Relaxed structures from a DFT study of Er on Mo's site in MoTe2 (P63/mmc)

They can include metastable forms and reference structures, such as a clean host or a free molecule. Learned potentials proposed many of the starting structures, and made any amorphous part.

A periodic cell (ErMo17Te36, charge -1, atomic moments summing to 1.8 μB), relaxed in r2SCAN+rVV10 with forces of up to 0.11 eV/Å left:
54
Lattice="10.6266 0 0 5.3133 9.2029 0 0 0 14.1809" pbc="T T T"
Te 1.922 0.931 1.662
Te 5.328 1.002 1.683
Te 8.73 0.951 1.667
Te 10.623 4.275 1.664
Te 8.888 7.178 1.696
Te 12.38 7.187 1.685
Te 3.503 4.069 1.799
Te 7.105 4.08 1.784
Te 5.313 7.182 1.786
Mo 3.651 1.958 3.542
Mo 6.993 1.987 3.543
Er 10.639 2.054 3.542
Mo 5.306 5.107 3.542
Mo 8.842 5.23 3.544
Mo 12.378 5.252 3.542
Mo 7.182 8.113 3.54
Mo 14.073 8.132 3.541
Mo 10.635 8.189 3.542
Te 3.503 4.069 5.285
Te 7.104 4.079 5.3
Te 5.314 7.182 5.299
Te 1.924 0.93 5.418
Te 5.328 0.999 5.401
Te 8.731 0.95 5.417
Te 10.623 4.272 5.423
Te 8.887 7.178 5.388
Te 12.383 7.186 5.399
Te 3.543 2.046 8.839
Te 7.082 2.046 8.839
Te 10.626 2.045 8.836
Te 5.311 5.112 8.831
Te 8.85 5.111 8.838
Te 12.398 5.112 8.837
Te 7.081 8.177 8.839
Te 10.624 8.182 8.84
Te 14.169 8.18 8.837
Mo 1.777 1.026 10.631
Mo 5.317 1.028 10.634
Mo 8.86 1.027 10.632
Mo 3.55 4.096 10.632
Mo 7.082 4.096 10.633
Mo 10.63 4.096 10.632
Mo 5.316 7.156 10.632
Mo 8.857 7.16 10.632
Mo 12.403 7.161 10.631
Te 3.541 2.046 12.427
Te 7.084 2.045 12.427
Te 10.626 2.044 12.428
Te 5.311 5.111 12.434
Te 8.851 5.111 12.425
Te 12.399 5.113 12.425
Te 7.081 8.178 12.426
Te 10.626 8.178 12.425
Te 14.168 8.178 12.425

A periodic cell (ErMo17Te36, charge +1, atomic moments summing to 1.8 μB), relaxed in r2SCAN+rVV10:
54
Lattice="10.6266 0 0 5.3133 9.2029 0 0 0 14.1809" pbc="T T T"
Te 1.924 0.928 1.686
Te 8.721 0.945 1.686
Te 5.322 1.007 1.746
Te 10.621 4.281 1.687
Te 8.884 7.178 1.741
Te 12.386 7.18 1.744
Te 3.509 4.074 1.839
Te 7.101 4.082 1.827
Te 5.311 7.176 1.829
Mo 3.626 1.971 3.609
Mo 7.005 1.988 3.603
Er 10.633 2.051 3.552
Mo 5.306 5.108 3.596
Mo 8.855 5.228 3.599
Mo 12.375 5.227 3.609
Mo 7.182 8.12 3.599
Mo 14.077 8.136 3.606
Mo 10.635 8.186 3.593
Te 5.33 1.001 5.436
Te 3.515 4.076 5.351
Te 7.104 4.083 5.355
Te 5.317 7.179 5.356
Te 8.886 7.178 5.443
Te 12.384 7.186 5.441
Te 1.896 0.941 5.455
Te 8.76 0.966 5.457
Te 10.619 4.246 5.457
Te 3.538 2.042 8.794
Te 7.084 2.045 8.796
Te 10.626 2.045 8.794
Te 5.308 5.11 8.787
Te 8.855 5.111 8.795
Te 12.393 5.111 8.794
Te 7.082 8.18 8.797
Te 10.626 8.18 8.799
Te 14.169 8.18 8.796
Mo 1.773 1.027 10.584
Mo 5.317 1.028 10.578
Mo 8.862 1.027 10.582
Mo 3.548 4.094 10.575
Mo 7.082 4.097 10.576
Mo 10.63 4.095 10.583
Mo 5.317 7.156 10.577
Mo 8.858 7.16 10.579
Mo 12.402 7.161 10.579
Te 3.545 2.048 12.379
Te 7.083 2.049 12.379
Te 10.627 2.045 12.389
Te 5.311 5.111 12.385
Te 8.85 5.113 12.379
Te 12.402 5.114 12.38
Te 7.082 8.175 12.38
Te 10.627 8.181 12.382
Te 14.17 8.177 12.379

A periodic cell (ErMo17Te36, atomic moments summing to 0.9 μB), relaxed in r2SCAN+rVV10 with forces of up to 0.28 eV/Å left:
54
Lattice="10.6266 0 0 5.3133 9.2029 0 0 0 14.1809" pbc="T T T"
Te 8.891 7.177 1.647
Te 1.919 0.917 1.663
Te 5.321 1.002 1.689
Te 8.736 0.954 1.677
Te 10.609 4.273 1.67
Te 12.376 7.18 1.689
Te 3.515 4.078 1.801
Te 7.106 4.081 1.77
Te 5.313 7.186 1.77
Mo 3.647 1.959 3.541
Mo 6.995 1.998 3.542
Er 10.649 2.052 3.541
Mo 5.338 5.128 3.542
Mo 8.809 5.287 3.543
Mo 12.371 5.252 3.542
Mo 7.213 8.053 3.538
Mo 14.08 8.127 3.541
Mo 10.611 8.172 3.541
Te 3.515 4.077 5.282
Te 7.106 4.08 5.314
Te 5.315 7.188 5.311
Te 1.921 0.917 5.415
Te 5.321 0.999 5.394
Te 8.738 0.954 5.406
Te 10.609 4.271 5.415
Te 8.889 7.179 5.434
Te 12.379 7.179 5.394
Te 3.543 2.048 8.84
Te 7.082 2.047 8.843
Te 10.627 2.045 8.834
Te 5.31 5.111 8.83
Te 8.85 5.111 8.842
Te 12.399 5.111 8.838
Te 7.081 8.178 8.845
Te 10.626 8.183 8.846
Te 14.169 8.178 8.842
Mo 1.774 1.028 10.634
Mo 5.315 1.03 10.634
Mo 8.86 1.027 10.633
Mo 3.549 4.096 10.633
Mo 7.079 4.097 10.633
Mo 10.63 4.093 10.631
Mo 5.315 7.153 10.632
Mo 8.857 7.16 10.633
Mo 12.403 7.158 10.632
Te 3.542 2.048 12.426
Te 7.083 2.047 12.424
Te 10.626 2.045 12.43
Te 5.31 5.111 12.435
Te 8.852 5.111 12.421
Te 12.399 5.111 12.425
Te 7.081 8.177 12.422
Te 10.628 8.18 12.42
Te 14.17 8.177 12.423

A periodic cell (ErMo17Te36, charge +2, atomic moments summing to 0.9 μB), relaxed in r2SCAN+rVV10 with forces of up to 0.10 eV/Å left:
54
Lattice="10.6266 0 0 5.3133 9.2029 0 0 0 14.1809" pbc="T T T"
Te 1.922 0.898 1.689
Te 8.711 0.941 1.692
Te 5.308 1.003 1.745
Te 10.597 4.301 1.675
Te 8.889 7.179 1.685
Te 12.371 7.174 1.745
Te 7.106 4.08 1.811
Te 5.315 7.181 1.821
Te 3.498 4.067 1.868
Er 10.641 2.071 3.54
Mo 3.63 1.939 3.622
Mo 6.984 1.996 3.606
Mo 5.347 5.119 3.593
Mo 12.346 5.242 3.62
Mo 8.791 5.301 3.602
Mo 7.226 8.039 3.598
Mo 14.074 8.125 3.604
Mo 10.605 8.176 3.602
Te 3.512 4.078 5.327
Te 1.887 0.919 5.446
Te 5.323 0.998 5.45
Te 8.761 0.972 5.431
Te 7.109 4.075 5.366
Te 5.314 7.18 5.36
Te 12.379 7.191 5.445
Te 10.593 4.26 5.458
Te 8.885 7.179 5.509
Te 3.536 2.043 8.783
Te 7.085 2.044 8.786
Te 10.627 2.045 8.785
Te 5.302 5.11 8.77
Te 8.853 5.111 8.788
Te 12.39 5.109 8.782
Te 7.079 8.183 8.787
Te 10.627 8.181 8.792
Te 14.169 8.186 8.785
Mo 1.777 1.027 10.567
Mo 5.316 1.031 10.558
Mo 8.865 1.03 10.567
Mo 3.546 4.094 10.553
Mo 7.081 4.098 10.553
Mo 10.632 4.094 10.565
Mo 5.315 7.154 10.555
Mo 8.854 7.162 10.557
Mo 12.408 7.159 10.557
Te 3.546 2.05 12.367
Te 10.631 2.045 12.377
Te 7.084 2.051 12.364
Te 5.31 5.109 12.368
Te 8.848 5.112 12.36
Te 12.407 5.112 12.366
Te 7.08 8.171 12.364
Te 10.629 8.179 12.359
Te 14.173 8.174 12.364

A periodic cell (ErMo17Te36, charge -3), relaxed in r2SCAN+rVV10:
54
Lattice="10.6266 0 0 5.3133 9.2029 0 0 0 14.1809" pbc="T T T"
Te 1.887 0.94 1.649
Te 10.624 4.213 1.648
Te 8.742 0.944 1.652
Te 5.321 0.997 1.717
Te 12.391 7.157 1.722
Te 3.515 4.06 1.796
Te 7.096 4.071 1.777
Te 5.312 7.161 1.78
Te 8.867 7.152 1.752
Mo 3.602 1.96 3.545
Mo 7.019 1.994 3.543
Er 10.62 2.023 3.544
Mo 5.314 5.101 3.545
Mo 8.866 5.151 3.544
Mo 12.364 5.181 3.544
Mo 7.133 8.145 3.546
Mo 14.105 8.128 3.547
Mo 10.638 8.173 3.545
Te 3.515 4.061 5.293
Te 7.098 4.07 5.309
Te 5.313 7.16 5.314
Te 8.867 7.151 5.339
Te 1.888 0.939 5.44
Te 8.744 0.944 5.437
Te 5.322 0.997 5.373
Te 10.624 4.21 5.441
Te 12.391 7.155 5.369
Te 3.543 2.033 8.839
Te 7.081 2.033 8.841
Te 10.626 2.033 8.837
Te 5.311 5.098 8.824
Te 8.85 5.098 8.839
Te 12.399 5.098 8.837
Te 7.08 8.161 8.837
Te 10.623 8.166 8.838
Te 14.169 8.165 8.837
Mo 1.776 1.009 10.634
Mo 5.314 1.012 10.638
Mo 8.857 1.011 10.636
Mo 3.55 4.082 10.636
Mo 7.078 4.082 10.636
Mo 10.628 4.083 10.638
Mo 5.314 7.137 10.636
Mo 8.854 7.145 10.636
Mo 12.4 7.146 10.634
Te 3.541 2.033 12.435
Te 7.083 2.032 12.434
Te 10.627 2.031 12.434
Te 5.312 5.097 12.448
Te 8.848 5.098 12.434
Te 12.4 5.099 12.433
Te 7.08 8.162 12.433
Te 10.624 8.163 12.434
Te 14.169 8.164 12.431

A periodic cell (ErMo17Te36, charge -2, atomic moments summing to 0.9 μB), relaxed in r2SCAN+rVV10:
54
Lattice="10.6266 0 0 5.3133 9.2029 0 0 0 14.1809" pbc="T T T"
Te 1.905 0.937 1.638
Te 10.619 4.256 1.643
Te 5.322 1.007 1.701
Te 8.763 0.973 1.684
Te 8.876 7.178 1.7
Te 12.389 7.182 1.711
Te 3.51 4.072 1.808
Te 7.098 4.082 1.776
Te 5.312 7.17 1.773
Mo 3.616 1.951 3.543
Mo 7.006 1.992 3.541
Er 10.681 2.072 3.542
Mo 5.325 5.117 3.543
Mo 8.84 5.226 3.542
Mo 12.356 5.222 3.541
Mo 7.161 8.112 3.542
Mo 14.102 8.143 3.543
Mo 10.632 8.191 3.542
Te 3.508 4.071 5.277
Te 7.1 4.08 5.307
Te 5.313 7.171 5.314
Te 1.906 0.936 5.446
Te 5.322 1.006 5.383
Te 8.763 0.971 5.4
Te 10.619 4.255 5.441
Te 8.877 7.177 5.385
Te 12.389 7.18 5.373
Te 3.543 2.047 8.837
Te 7.082 2.046 8.84
Te 10.627 2.047 8.834
Te 5.31 5.111 8.824
Te 8.848 5.112 8.838
Te 12.399 5.112 8.835
Te 7.079 8.175 8.837
Te 10.623 8.181 8.838
Te 14.17 8.18 8.836
Mo 1.776 1.024 10.631
Mo 5.314 1.027 10.634
Mo 8.86 1.027 10.632
Mo 3.549 4.096 10.632
Mo 7.078 4.097 10.633
Mo 10.628 4.097 10.633
Mo 5.314 7.151 10.632
Mo 8.854 7.159 10.632
Mo 12.4 7.16 10.629
Te 3.541 2.047 12.429
Te 7.085 2.046 12.428
Te 10.628 2.045 12.43
Te 5.31 5.111 12.44
Te 8.848 5.112 12.427
Te 12.4 5.113 12.426
Te 7.08 8.176 12.425
Te 10.625 8.177 12.425
Te 14.169 8.178 12.424

A periodic cell (ErMo37Te76, charge -1, atomic moments summing to 1.7 μB), relaxed in r2SCAN+rVV10:
114
Lattice="-12.3977 -9.2029 0 -14.1688 6.1353 0 -7.0844 0 -14.1809" pbc="T T T"
Te -17.548 -8.283 -12.498
Te -19.496 -4.922 -12.507
Te -28.259 -2.093 -12.474
Te -17.719 -1.963 -12.475
Te -9.02 0.925 -12.503
Te -17.661 4.042 -12.46
Te -26.548 -5.133 -12.432
Te -23.014 -5.132 -12.417
Te -16.004 -5.149 -12.372
Te -24.775 -2.054 -12.43
Te -14.209 -2.074 -12.437
Te -10.703 -2.102 -12.444
Te -21.275 -1.982 -12.444
Te -26.601 0.991 -12.438
Te -23.051 1.043 -12.442
Te -15.952 1.014 -12.442
Te -12.463 0.993 -12.444
Te -19.506 1.052 -12.429
Te -21.272 4.124 -12.399
Mo -15.795 -7.271 -10.636
Er -19.486 -7.148 -10.636
Mo -28.316 -4.109 -10.636
Mo -24.786 -4.102 -10.636
Mo -14.187 -4.109 -10.635
Mo -21.3 -3.988 -10.636
Mo -17.747 -3.915 -10.635
Mo -12.451 -1.05 -10.636
Mo -8.977 -1.078 -10.635
Mo -26.555 -1.05 -10.635
Mo -23.032 -0.98 -10.634
Mo -19.482 -0.993 -10.635
Mo -15.96 -1.019 -10.636
Mo -24.843 2.009 -10.634
Mo -17.707 2.033 -10.636
Mo -14.198 2.024 -10.636
Mo -10.72 2.003 -10.636
Mo -21.287 2.059 -10.635
Mo -19.381 5.019 -10.636
Te -23.014 -5.132 -8.856
Te -16.004 -5.15 -8.9
Te -21.271 4.124 -8.871
Te -17.548 -8.283 -8.773
Te -12.433 -5.146 -8.832
Te -19.497 -4.923 -8.764
Te -28.259 -2.094 -8.797
Te -24.775 -2.056 -8.84
Te -14.208 -2.073 -8.835
Te -10.704 -2.102 -8.825
Te -21.273 -1.982 -8.826
Te -17.718 -1.963 -8.796
Te -9.02 0.926 -8.768
Te -23.049 1.044 -8.827
Te -15.951 1.014 -8.83
Te -12.462 0.993 -8.828
Te -19.506 1.051 -8.841
Te -17.661 4.041 -8.811
Te -14.15 4.071 -8.84
Te -19.479 -7.157 -5.355
Te -15.931 -7.155 -5.341
Te -12.396 -7.158 -5.33
Te -24.796 -4.087 -5.341
Te -21.259 -4.085 -5.345
Te -17.705 -4.086 -5.347
Te -14.168 -4.091 -5.342
Te -10.631 -4.093 -5.339
Te -23.027 -1.023 -5.339
Te -19.482 -1.02 -5.343
Te -15.937 -1.019 -5.34
Te -12.398 -1.024 -5.344
Te -8.855 -1.028 -5.347
Te -5.312 -1.028 -5.344
Te -21.254 2.045 -5.345
Te -17.712 2.045 -5.34
Te -14.17 2.048 -5.342
Te -10.631 2.047 -5.348
Te -15.939 5.114 -5.337
Mo -19.48 -5.11 -3.555
Mo -8.855 1.023 -3.557
Mo -5.312 1.022 -3.553
Mo -14.168 -8.181 -3.535
Mo -23.026 -5.113 -3.546
Mo -15.939 -5.11 -3.544
Mo -12.398 -5.111 -3.536
Mo -8.854 -5.111 -3.546
Mo -24.792 -2.047 -3.535
Mo -21.252 -2.043 -3.544
Mo -17.709 -2.043 -3.546
Mo -14.168 -2.045 -3.545
Mo -10.626 -2.045 -3.546
Mo -7.083 -2.048 -3.546
Mo -19.484 1.023 -3.545
Mo -15.939 1.025 -3.543
Mo -12.4 1.023 -3.547
Mo -17.711 4.089 -3.543
Mo -14.168 4.09 -3.543
Te -21.25 -4.093 -1.753
Te -8.853 -1.018 -1.754
Te -10.624 2.042 -1.754
Te -7.085 2.047 -1.76
Te -15.946 -7.155 -1.747
Te -12.396 -7.157 -1.736
Te -24.794 -4.096 -1.744
Te -17.713 -4.091 -1.749
Te -14.173 -4.087 -1.744
Te -10.622 -4.087 -1.745
Te -7.086 -4.091 -1.745
Te -23.019 -1.019 -1.743
Te -19.479 -1.022 -1.749
Te -15.94 -1.021 -1.747
Te -12.398 -1.021 -1.749
Te -5.314 -1.02 -1.749
Te -17.713 2.044 -1.747
Te -14.167 2.046 -1.745
Te -15.941 5.108 -1.742

A periodic cell (ErMo37Te76, atomic moments summing to 0.9 μB), relaxed in r2SCAN+rVV10:
114
Lattice="-12.3977 -9.2029 0 -14.1688 6.1353 0 -7.0844 0 -14.1809" pbc="T T T"
Te -17.524 -8.274 -12.5
Te -19.478 -4.913 -12.503
Te -28.246 -2.074 -12.468
Te -10.693 -2.096 -12.462
Te -21.259 -1.952 -12.466
Te -17.698 -1.959 -12.475
Te -9.022 0.93 -12.496
Te -12.466 0.995 -12.468
Te -17.641 4.05 -12.474
Te -26.532 -5.117 -12.432
Te -22.984 -5.124 -12.4
Te -15.968 -5.13 -12.392
Te -14.186 -2.061 -12.434
Te -24.758 -2.041 -12.44
Te -26.578 1.006 -12.44
Te -15.936 1.029 -12.444
Te -23.031 1.055 -12.438
Te -19.484 1.06 -12.433
Te -21.25 4.139 -12.396
Mo -15.784 -7.233 -10.635
Er -19.466 -7.15 -10.636
Mo -28.31 -4.1 -10.637
Mo -24.766 -4.08 -10.637
Mo -14.167 -4.101 -10.636
Mo -21.258 -3.925 -10.637
Mo -17.704 -3.921 -10.637
Mo -8.985 -1.102 -10.635
Mo -26.528 -1.038 -10.636
Mo -23.014 -0.982 -10.636
Mo -19.47 -0.99 -10.638
Mo -15.944 -1.007 -10.638
Mo -12.422 -1.031 -10.635
Mo -24.825 2.031 -10.635
Mo -14.174 2.036 -10.636
Mo -10.759 1.984 -10.636
Mo -21.261 2.07 -10.636
Mo -17.69 2.052 -10.637
Mo -19.343 5.031 -10.636
Te -22.984 -5.123 -8.875
Te -15.968 -5.13 -8.88
Te -21.249 4.137 -8.875
Te -17.523 -8.275 -8.771
Te -12.408 -5.131 -8.83
Te -19.477 -4.912 -8.771
Te -28.244 -2.075 -8.804
Te -14.187 -2.061 -8.839
Te -10.693 -2.095 -8.807
Te -24.756 -2.042 -8.832
Te -21.257 -1.953 -8.808
Te -17.697 -1.958 -8.8
Te -9.021 0.931 -8.775
Te -15.935 1.027 -8.831
Te -12.465 0.996 -8.804
Te -23.029 1.054 -8.832
Te -19.483 1.059 -8.842
Te -17.64 4.048 -8.8
Te -14.134 4.086 -8.841
Te -19.481 -7.157 -5.356
Te -15.932 -7.156 -5.342
Te -12.396 -7.158 -5.329
Te -24.795 -4.089 -5.341
Te -21.258 -4.085 -5.344
Te -17.705 -4.086 -5.346
Te -14.167 -4.09 -5.34
Te -10.628 -4.092 -5.338
Te -23.027 -1.023 -5.336
Te -19.482 -1.02 -5.341
Te -15.937 -1.021 -5.339
Te -12.398 -1.023 -5.34
Te -8.854 -1.028 -5.344
Te -5.313 -1.028 -5.344
Te -21.254 2.045 -5.345
Te -17.712 2.044 -5.34
Te -14.171 2.048 -5.342
Te -10.631 2.048 -5.346
Te -15.939 5.114 -5.337
Mo -19.48 -5.11 -3.555
Mo -8.856 1.023 -3.556
Mo -5.313 1.023 -3.555
Mo -14.17 -8.181 -3.535
Mo -23.026 -5.112 -3.545
Mo -15.939 -5.11 -3.546
Mo -12.398 -5.111 -3.536
Mo -8.854 -5.111 -3.545
Mo -24.794 -2.047 -3.536
Mo -21.253 -2.042 -3.544
Mo -17.71 -2.044 -3.545
Mo -14.169 -2.045 -3.544
Mo -10.626 -2.045 -3.545
Mo -7.084 -2.049 -3.545
Mo -19.484 1.024 -3.545
Mo -15.94 1.024 -3.543
Mo -12.401 1.024 -3.546
Mo -17.711 4.089 -3.545
Mo -14.168 4.089 -3.544
Te -21.25 -4.092 -1.754
Te -19.48 -1.021 -1.75
Te -12.397 -1.021 -1.75
Te -8.853 -1.019 -1.754
Te -5.314 -1.02 -1.753
Te -10.625 2.042 -1.754
Te -7.084 2.047 -1.76
Te -15.947 -7.154 -1.749
Te -12.396 -7.158 -1.735
Te -24.795 -4.096 -1.743
Te -17.711 -4.092 -1.75
Te -14.172 -4.088 -1.744
Te -10.621 -4.088 -1.745
Te -7.085 -4.092 -1.745
Te -23.021 -1.02 -1.744
Te -15.94 -1.021 -1.748
Te -17.712 2.045 -1.749
Te -14.168 2.047 -1.745
Te -15.94 5.108 -1.745

A periodic cell (ErMo37Te76, charge -3), relaxed in r2SCAN+rVV10:
114
Lattice="-12.3977 -9.2029 0 -14.1688 6.1353 0 -7.0844 0 -14.1809" pbc="T T T"
Te -17.564 -8.264 -12.522
Te -19.486 -4.943 -12.518
Te -9.005 0.936 -12.516
Te -26.534 -5.128 -12.433
Te -22.985 -5.134 -12.399
Te -15.981 -5.138 -12.394
Te -28.281 -2.075 -12.445
Te -24.767 -2.053 -12.431
Te -14.198 -2.07 -12.432
Te -10.679 -2.084 -12.441
Te -21.262 -1.982 -12.444
Te -17.712 -1.989 -12.446
Te -26.589 0.998 -12.432
Te -23.038 1.049 -12.431
Te -15.942 1.023 -12.444
Te -12.45 0.994 -12.447
Te -19.489 1.056 -12.433
Te -21.258 4.129 -12.4
Te -17.666 4.061 -12.442
Er -19.477 -7.16 -10.636
Mo -15.842 -7.216 -10.636
Mo -28.297 -4.113 -10.636
Mo -24.776 -4.096 -10.636
Mo -14.182 -4.107 -10.635
Mo -21.257 -3.982 -10.637
Mo -17.713 -3.982 -10.635
Mo -26.536 -1.051 -10.635
Mo -8.945 -1.083 -10.636
Mo -23.022 -0.985 -10.634
Mo -19.482 -0.98 -10.636
Mo -15.946 -0.999 -10.637
Mo -12.436 -1.044 -10.636
Mo -24.835 2.025 -10.634
Mo -17.691 2.033 -10.637
Mo -14.187 2.028 -10.637
Mo -10.726 1.993 -10.637
Mo -21.261 2.061 -10.636
Mo -19.399 5.056 -10.637
Te -22.985 -5.135 -8.875
Te -15.98 -5.139 -8.877
Te -21.257 4.129 -8.873
Te -17.564 -8.266 -8.752
Te -12.42 -5.14 -8.838
Te -19.485 -4.944 -8.755
Te -28.281 -2.076 -8.827
Te -24.766 -2.055 -8.839
Te -14.198 -2.068 -8.841
Te -10.68 -2.083 -8.83
Te -21.259 -1.984 -8.828
Te -17.711 -1.988 -8.827
Te -9.005 0.937 -8.757
Te -23.036 1.049 -8.839
Te -15.942 1.022 -8.83
Te -12.448 0.995 -8.826
Te -19.489 1.056 -8.839
Te -17.665 4.059 -8.832
Te -14.136 4.075 -8.84
Te -19.481 -7.157 -5.357
Te -15.933 -7.155 -5.345
Te -12.397 -7.158 -5.333
Te -24.794 -4.088 -5.343
Te -21.259 -4.086 -5.347
Te -17.705 -4.087 -5.349
Te -14.167 -4.09 -5.344
Te -10.63 -4.092 -5.341
Te -23.026 -1.023 -5.34
Te -19.482 -1.021 -5.345
Te -15.938 -1.021 -5.341
Te -12.398 -1.025 -5.344
Te -8.854 -1.029 -5.348
Te -5.313 -1.028 -5.347
Te -21.254 2.045 -5.347
Te -17.712 2.045 -5.342
Te -14.17 2.047 -5.343
Te -10.63 2.049 -5.348
Te -15.941 5.114 -5.342
Mo -19.481 -5.108 -3.555
Mo -8.857 1.021 -3.556
Mo -5.312 1.022 -3.554
Mo -14.171 -8.181 -3.536
Mo -23.026 -5.111 -3.543
Mo -15.939 -5.109 -3.546
Mo -12.399 -5.11 -3.537
Mo -8.855 -5.111 -3.546
Mo -24.793 -2.047 -3.536
Mo -21.253 -2.043 -3.544
Mo -17.71 -2.045 -3.545
Mo -14.169 -2.045 -3.543
Mo -10.627 -2.045 -3.545
Mo -7.084 -2.048 -3.544
Mo -19.484 1.022 -3.545
Mo -15.94 1.025 -3.543
Mo -12.399 1.023 -3.547
Mo -17.712 4.09 -3.544
Mo -14.168 4.09 -3.546
Te -8.854 -1.02 -1.751
Te -10.624 2.043 -1.751
Te -7.084 2.047 -1.759
Te -15.946 -7.154 -1.746
Te -12.397 -7.158 -1.735
Te -24.796 -4.095 -1.741
Te -21.249 -4.091 -1.748
Te -17.711 -4.091 -1.746
Te -14.172 -4.089 -1.741
Te -10.622 -4.088 -1.743
Te -7.084 -4.092 -1.743
Te -23.02 -1.019 -1.742
Te -19.479 -1.022 -1.746
Te -15.94 -1.02 -1.745
Te -12.397 -1.021 -1.745
Te -5.314 -1.021 -1.747
Te -17.712 2.045 -1.746
Te -14.167 2.046 -1.743
Te -15.939 5.108 -1.742

A periodic cell (ErMo37Te76, charge -2, atomic moments summing to 0.9 μB), relaxed in r2SCAN+rVV10:
114
Lattice="-12.3977 -9.2029 0 -14.1688 6.1353 0 -7.0844 0 -14.1809" pbc="T T T"
Te -17.547 -8.263 -12.502
Te -19.475 -4.93 -12.531
Te -10.697 -2.095 -12.465
Te -9.009 0.936 -12.497
Te -15.94 1.024 -12.45
Te -17.636 4.049 -12.465
Te -26.525 -5.12 -12.428
Te -22.986 -5.121 -12.411
Te -15.96 -5.124 -12.413
Te -28.274 -2.065 -12.442
Te -14.193 -2.06 -12.429
Te -24.757 -2.047 -12.438
Te -21.257 -1.983 -12.437
Te -17.705 -1.991 -12.442
Te -26.58 0.999 -12.428
Te -12.449 1.002 -12.442
Te -23.027 1.056 -12.436
Te -19.485 1.061 -12.435
Te -21.249 4.157 -12.377
Mo -15.836 -7.18 -10.636
Er -19.474 -7.119 -10.635
Mo -28.301 -4.112 -10.637
Mo -24.76 -4.085 -10.635
Mo -14.18 -4.103 -10.634
Mo -21.261 -3.994 -10.636
Mo -17.684 -3.998 -10.636
Mo -26.523 -1.051 -10.636
Mo -9.007 -1.087 -10.635
Mo -23.021 -0.975 -10.635
Mo -19.478 -0.975 -10.637
Mo -15.942 -0.99 -10.636
Mo -12.422 -1.047 -10.635
Mo -24.819 2.036 -10.635
Mo -17.689 2.041 -10.637
Mo -14.193 2.03 -10.636
Mo -10.724 2.019 -10.635
Mo -21.257 2.069 -10.636
Mo -19.326 5.06 -10.636
Te -22.985 -5.122 -8.861
Te -15.961 -5.124 -8.856
Te -21.248 4.157 -8.894
Te -17.546 -8.264 -8.769
Te -12.41 -5.139 -8.842
Te -28.273 -2.067 -8.831
Te -14.194 -2.06 -8.841
Te -10.697 -2.095 -8.805
Te -24.757 -2.048 -8.832
Te -21.255 -1.983 -8.834
Te -17.705 -1.99 -8.832
Te -9.009 0.936 -8.773
Te -15.941 1.024 -8.824
Te -12.449 1.002 -8.828
Te -23.026 1.057 -8.834
Te -19.485 1.06 -8.837
Te -17.635 4.049 -8.809
Te -14.129 4.083 -8.844
Te -19.474 -4.931 -8.74
Te -19.48 -7.158 -5.357
Te -15.931 -7.155 -5.342
Te -12.396 -7.159 -5.33
Te -24.795 -4.086 -5.341
Te -21.259 -4.085 -5.346
Te -17.704 -4.085 -5.348
Te -14.165 -4.09 -5.341
Te -10.631 -4.095 -5.338
Te -23.027 -1.023 -5.339
Te -19.482 -1.022 -5.346
Te -15.936 -1.02 -5.34
Te -12.398 -1.024 -5.342
Te -8.855 -1.029 -5.348
Te -5.311 -1.028 -5.347
Te -21.254 2.046 -5.347
Te -17.711 2.044 -5.341
Te -14.169 2.049 -5.341
Te -10.632 2.048 -5.347
Te -15.938 5.115 -5.338
Mo -19.48 -5.11 -3.556
Mo -8.856 1.021 -3.556
Mo -5.312 1.022 -3.554
Mo -14.169 -8.182 -3.535
Mo -23.026 -5.112 -3.543
Mo -15.939 -5.109 -3.545
Mo -12.398 -5.112 -3.534
Mo -8.853 -5.111 -3.545
Mo -24.792 -2.047 -3.534
Mo -21.252 -2.043 -3.544
Mo -17.71 -2.043 -3.546
Mo -14.168 -2.045 -3.542
Mo -10.626 -2.046 -3.545
Mo -7.083 -2.048 -3.546
Mo -19.484 1.022 -3.546
Mo -15.938 1.025 -3.542
Mo -12.4 1.023 -3.544
Mo -17.711 4.089 -3.544
Mo -14.167 4.091 -3.542
Te -21.249 -4.092 -1.751
Te -8.853 -1.02 -1.752
Te -10.623 2.042 -1.752
Te -7.085 2.047 -1.76
Te -15.947 -7.154 -1.747
Te -12.397 -7.159 -1.733
Te -24.793 -4.095 -1.738
Te -17.713 -4.091 -1.749
Te -14.173 -4.088 -1.742
Te -10.621 -4.088 -1.743
Te -7.083 -4.09 -1.744
Te -23.019 -1.019 -1.742
Te -19.48 -1.022 -1.747
Te -15.94 -1.021 -1.745
Te -12.396 -1.022 -1.744
Te -5.315 -1.019 -1.75
Te -17.713 2.043 -1.747
Te -14.167 2.048 -1.742
Te -15.941 5.107 -1.741

A periodic cell (ErMo17Te36, net moment 1 μB), relaxed in HSE06 with forces of up to 0.14 eV/Å left:
54
Lattice="10.6266 0 0 5.3133 9.2029 0 0 0 14.1809" pbc="T T T"
Te 1.945 0.91 1.673
Te 8.707 0.935 1.67
Te 5.322 0.993 1.707
Te 10.614 4.303 1.679
Te 8.887 7.18 1.678
Te 12.371 7.182 1.703
Te 3.515 4.076 1.82
Te 7.107 4.085 1.801
Te 5.315 7.185 1.798
Mo 3.656 1.961 3.541
Mo 6.992 1.989 3.541
Er 10.634 2.046 3.542
Mo 5.323 5.122 3.542
Mo 8.837 5.273 3.543
Mo 12.372 5.253 3.542
Mo 7.208 8.079 3.54
Mo 14.068 8.126 3.542
Mo 10.611 8.172 3.541
Te 3.516 4.075 5.263
Te 7.107 4.083 5.282
Te 5.316 7.185 5.285
Te 1.948 0.908 5.408
Te 8.707 0.935 5.412
Te 5.323 0.991 5.375
Te 10.614 4.3 5.407
Te 8.887 7.18 5.405
Te 12.373 7.181 5.38
Te 3.543 2.047 8.862
Te 7.083 2.046 8.864
Te 10.627 2.045 8.859
Te 5.311 5.111 8.856
Te 8.851 5.112 8.864
Te 12.399 5.112 8.862
Te 7.082 8.178 8.866
Te 10.626 8.181 8.865
Te 14.17 8.18 8.863
Mo 1.775 1.028 10.633
Mo 5.316 1.028 10.633
Mo 8.862 1.028 10.633
Mo 3.549 4.096 10.632
Mo 7.082 4.096 10.633
Mo 10.631 4.094 10.632
Mo 5.316 7.155 10.632
Mo 8.858 7.161 10.633
Mo 12.403 7.16 10.632
Te 3.543 2.047 12.404
Te 7.084 2.046 12.402
Te 10.627 2.046 12.406
Te 5.311 5.111 12.409
Te 8.852 5.112 12.4
Te 12.399 5.113 12.402
Te 7.081 8.178 12.4
Te 10.627 8.18 12.4
Te 14.169 8.179 12.401
